DFT results

| compound | space group | system | experimental value | theory | computed band gap [eV] |
|---|---|---|---|---|---|
| LiGaS2 | I-42d | - | LiGaS2 (Pna21): band gap 3.93 eV (300 K, optical absorption) | HSE06 | 4.20 |
| LiTlCl2 | Cmcm | biaxial ε_∥ = -1.5%, (010) plane | - | HSE06 | 4.12 |